DFT results

Rb2UPuO6 (Fm-3m) by r2SCAN+U -> magnetisation 0.29 T
HgCr2S4 (Fd-3m) by DFT (r2SCAN) -> magnetisation 0.51 T [experiment: saturation moment per atom = 0.8571 μB (2 K, SQUID magnetometry)]
Mg<sub>30</sub>NiCrO<sub>32</sub> (P4/mmm) by r2SCAN+U -> magnetisation 0.12 T
MnNi<sub>6</sub>Sb (P-6m2) by DFT (r2SCAN) -> magnetisation 0.80 T, spin polarisation at Fermi level -52 %
Eu<sub>3</sub>B<sub>2</sub>S<sub>6</sub> (C2/c) by DFT (r2SCAN) -> magnetisation 1.00 T
Cs<sub>2</sub>NaMn(CN)<sub>6</sub> (P2<sub>1</sub>/c) by DFT (r2SCAN) -> magnetisation 0.073 T
rubidium manganate (Pnma) by r2SCAN+U -> magnetisation 0.091 T
Fe<sub>2</sub>Pt<sub>8</sub>In (C2/m) by DFT (r2SCAN) -> magnetisation 0.60 T, spin polarisation at Fermi level -34 %
Cs<sub>2</sub>NpBr<sub>4</sub>F<sub>2</sub> (C2/m) by r2SCAN+rVV10 -> magnetisation 0.12 T
Cs<sub>2</sub>NaNpF<sub>6</sub> (Fm-3m) by DFT (r2SCAN) -> magnetisation 0.24 T
K<sub>3</sub>Y<sub>3</sub>PuS<sub>8</sub> (R-3m) by r2SCAN+rVV10 -> magnetisation 0.11 T
MnFe<sub>5</sub>Ge<sub>3</sub> (P-31m) by DFT (r2SCAN) -> magnetisation 1.16 T, spin polarisation at Fermi level -43 %